Simulation summary

When cubic Sn3P2 (space group Pn-3m, cubic) (using the Zn3P2 cell parameters) is calculated with LDA (remark: doubtful), the density of states within about 0.2 eV of the Fermi level is 0.335 states/eV per atom. When anatase HfO2 is calculated with PBE (remark: doubtful: it includes the strain energy of another functional's geometry), the energy relative to the Pbca structure is -25.76 meV/atom. We ran LDA on a sheet of ordered VS1.5Se0.5 (using the Mo2S3Se cell parameters) (remark: doubtful) and found that its work function is 6.0 eV. We ran MACE-MPA-0 (machine-learned potential) on monoclinic Li3AuB4C4 (space group P2/m, monoclinic) and found that its volume is 9 Å³ per atom. When anatase TiO2 (space group I41/amd, tetragonal) is calculated with GFN1-xTB (tight binding), the volume is 10 Å³ per atom. As measured, it has a volume of 11.17 Å³/atom (diffraction). We ran r2SCAN on a sheet of SnSe (ε_biax = +1.2% in plane) and found that its energy relative to the unstrained cell is 1.710 meV/atom and its mean in-plane stress, positive in tension is 0.486 N/m. We ran PBEsol on IrCoNi2Si8 (space group R3m) (at 6 GPa) and found that its density of states within about 0.4 eV of the Fermi level is 0.209 states/eV per atom. When tetragonal ordered Ta0.5Nb0.5C (space group P4/mmm, tetragonal) (+0.75% axial strain in the [110] direction) is calculated with PBEsol, the density of states within about 0.2 eV of the Fermi level is 0.331 states/eV per atom, the mean Fermi velocity is 8.686 10⁵ m/s, the energy relative to the unstrained cell is 1.039 meV/atom and the uniaxial stress, positive in tension is 4.367 GPa. When tetragonal Li3PS4 (space group I-42m, tetragonal) is calculated with HSE06@PBE, the theoretical smallest direct gap is 3.905 eV. We ran MS2 on trigonal HfWTaC3 (space group P3m1, trigonal) and found that its density of states within about 0.2 eV of the Fermi level is 0.333 states/eV per atom. When a sheet of YI3 (on the lattice of BiI3) is calculated with HSE06, the theoretical band gap is 4.3 eV. We ran PBEsol on hexagonal Ni3Pd (space group P63/mmc, hexagonal) and found that its density of states within about 0.2 eV of the Fermi level is 2.063 states/eV per atom, its spin polarisation near the Fermi level is -82.96 % and its largest spin moment on one atom is 0.684 μB. When B20 CoSi ((111)-plane biaxial strain: +1.5%, cell clamped out of plane) is calculated with PET-MAD-S 1.6 (machine-learned potential) (remark: without LO-TO splitting), the highest zone-center phonon is 423 cm⁻¹. Experiment gives unstrained CoSi (P213) a highest zone-centre phonon of 420 cm⁻¹ (single crystal, infrared reflectivity). We ran PBE on orthorhombic InGaZnO4 (space group Imma, orthorhombic) (relaxed from Imma structure 1) and found that its theoretical smallest direct gap is 1.688 eV. As measured, InGaZnO4 (R-3m) has a band gap of 3.5 eV (single crystal). When rhombohedral ordered Cs0.5Na0.5Cl (space group R-3m, rhombohedral) (+3% (0001) biaxial strain) is calculated with PET-OMAD-S (machine-learned potential), the energy relative to the unstrained cell is 3.908 meV/atom and the mean in-plane stress, positive in tension is 0.685 GPa. When orthorhombic perovskite BaTiO3 (-1.5% (010) biaxial strain) is calculated with GW (G0W0 from PBE), the theoretical band gap is 4.0 eV. In the lab, unstrained BaTiO3 (P4mm) shows a band gap of 3.2 eV.